formula	space group	system	theory	remark	result	measured
zirconium dioxide	C2/m, no. 12	-	PBEsol	-	enthalpy of formation -3.5 eV per atom	ZrO2 (baddeleyite, P21/c): formation enthalpy = -258.2 kcal/mol
Cs$_2$FI	P4/mbm, no. 127	-	WC	-	CBM effective mass 0.38 m₀	-
KTO	R$\bar{3}$, no. 148	-	BLYP	-	atomic volume 16 Å³ per atom	KTaO3 (Pm-3m): volume = 12.69 Å³/atom (298 K, diffraction)
ordered As$_2$S$_{1.5}$Se$_{1.5}$	-	neutral missing selenium atom (v$_\text{Se}$) (site 3 of 3) in a sheet, 30-atom supercell	RPBE+D3	doubtful	electron affinity 4.1 eV	-
thallous oxide	R$\bar{3}$m, no. 166	2D form, 1-layer-thick film	LDA	-	electron affinity 4.3 eV	-
cobalt	Fm$\bar{3}$m, no. 225	(311) surface plane, 13.8-Å-thick slab	RPBE	doubtful	DOS(E$_F$) 1.131 states/eV per atom	-
NbMoSe$_4$	Cm, no. 8	2D form, thickness of 2 layers	PBE	-	DOS within ~0.2 eV of E$_F$ 0.624 states/eV per atom	-
lithium osmate	R$\bar{3}$c, no. 167	(11$\bar{2}$0) surface plane, 7.6-Å-thick slab	PBEsol	-	E$_{vac}$ − E$_F$ 5.2 eV	-
ordered Sn$_{0.125}$Si$_{0.1875}$Ge$_{0.6875}$	Pm, no. 6	-	r²SCAN	-	average distance between Sn and its 4 nearest neighbours 2.567 Å; average distance between Si and its 4 nearest neighbours 2.485 Å	-
β-LiPb	-	(110) surface plane, 12.6-Å-thick slab	PBE+SOC	-	calculated bandgap 0.0 eV	-
CdZnO2	Pmm2	neutral O interstitial, under +1% of biaxial strain in the (100) plane (on the ordered crystal's own axes), 32-atom cell, from the pure elements	PBE	-	E$_f$ 1.2 eV	-
TaSSe	P6$_3$mc, no. 186	2D form, 1-layer-thick film	optB86b-vdW	doubtful	E$_{vac}$ − E$_F$ 5.6 eV	-
cubic BZO	-	strontium on the barium site (Sr$_\text{Ba}$), substitution level 1/8	rSCAN	doubtful: it includes the strain energy of another functional's geometry	substitution energy E$_{sub}$ 0.2 eV	-
LaY2	P-6m2	(11-20) surface, 3.6 Å film	PBEsol	-	γ$_{surf}$ 1.1 J m⁻²	-
24R-silicon carbide	-	-	PBE	-	lattice parameter along the a axis 3.095 Å; c 60.73 Å	a = 3.08, c = 68 Å (27R)
HfSi$_2$N$_4$	Pm, no. 6	gallium on the silicon site (Ga$_\text{Si}$) (site 4 of 4), dopant: Ga, 12.5%	PBE	-	total magnetic moment per cell 0.987 Bohr magnetons; largest on-site spin moment 0.223 Bohr magnetons	-
MnFe$_2$CoNi$_2$	P2/m, no. 10	-	LDA (VWN)	-	DOS within ~0.2 eV of E$_F$ 0.868 states/eV per atom; spin polarisation near the Fermi level -43.92 %; largest on-site spin moment 3.025 Bohr magnetons	-
ZrTiSeSO4	-	2D form	PET-OMat-S (machine-learned potential)	doubtful: the cell and its end members may not have kept one structure	ΔE$_{mix}$ vs. isostructural 2D ZrTiSeS$_5$ and 2D ZrTiSeO$_5$ -93.47 meV/atom	-
Z phase (NbCrN)	-	bismuth on the niobium site (Bi$_\text{Nb}$), dopant: Bi, 25%	r²SCAN	-	DOS within ~0.4 eV of E$_F$ 0.469 states/eV per atom	-
Al$_5$GaPAs$_2$Sb$_3$	Pm, no. 6	-	PBE	-	atomic volume 26 Å³ per atom	-
rock-salt titanium mononitride	-	niobium on the titanium site (Nb$_\text{Ti}$), substitution level 1/16	PW91	-	DOS within ~0.4 eV of E$_F$ 0.413 states/eV per atom	-
TaNb3N4	P-6m2	Hf substituting for Ta, 1 in 4	PBE	-	lattice parameter along the a axis 2.965 Å; c 11.54 Å; ⟨d$_{NN}$⟩ (dopant site, 6-fold coordination) 2.268 Å; change in average atomic volume 0.550 %	-
AlTaTe$_4$	P2/m, no. 10	2D form, 1-layer-thick film	r²SCAN	-	E$_{vac}$ − E$_F$ 5.0 eV	-
wurtzite ZnTe	P63mc	-	PBEsol	-	enthalpy of formation -0.4 eV per atom	ZnTe (F-43m): formation enthalpy = -30 kcal/mol (298 K)
HfSTe	P3m1, no. 156	-	LDA	-	DOS within ~0.2 eV of E$_F$ 0.232 states/eV per atom; average band velocity magnitude at E$_F$ 3.986 10⁵ m/s	-
ordered Sn$_{0.3125}$Ge$_{0.6875}$	Pmm2, no. 25	neutral missing germanium atom (v$_\text{Ge}$) (site 4 of 7), 32-atom supercell	PBEsol	-	DOS within ~0.4 eV of E$_F$ 0.216 states/eV per atom	-
CuAl2-type chromium diantimonide	I4/mcm, no. 140	neutral missing chromium atom (v$_\text{Cr}$), 24-atom supercell, Cr-rich conditions	PET-OMat-S (machine-learned potential)	-	E$_f$ 0.2 eV	-
PtCuAl	Ima2, no. 46	-	PBE	-	DOS within ~0.2 eV of E$_F$ 0.235 states/eV per atom	-
FePI	Pmn2$_1$, no. 31	-	LDA	-	calculated width of the largest electronic gap close to E$_F$ 0.252 eV; calculated energy of the lowest unoccupied state relative to the highest occupied state 0.252 eV	-
PtCo2NiAl4	P4/mmm	-	SevenNet-l3i5 (machine-learned potential)	-	enthalpy of formation -0.7 eV per atom	-
Ti$_3$CN$_2$	P$\bar{3}$m1, no. 164	-	PBEsol	-	DOS within ~0.4 eV of E$_F$ 0.361 states/eV per atom	-
ZrTa$_4$C$_5$	C2/m, no. 12	(100) surface plane, 9.1-Å-thick slab	r²SCAN	doubtful: it includes the strain energy of another functional's geometry	γ$_{surf}$ 3.7 J m⁻²	-